DFT results

Task: estimate the PET-OMat-S (machine-learned potential) result for rock-salt barium monotelluride.
Answer: directionally averaged lattice thermal conductivity κL at room temperature 6.241 W/mK and Tr(κL)/3 at room temperature with zero isotopic mass variance 6.400 W/mK

Task: estimate the HSE06@PBE result for AgAlS2 (P3m1).
Answer: calculated band-gap energy 2.89 eV
Experimentally, AgAlS2 (I-42d) has a band gap of 3.13 eV (single crystal, room-temperature gap).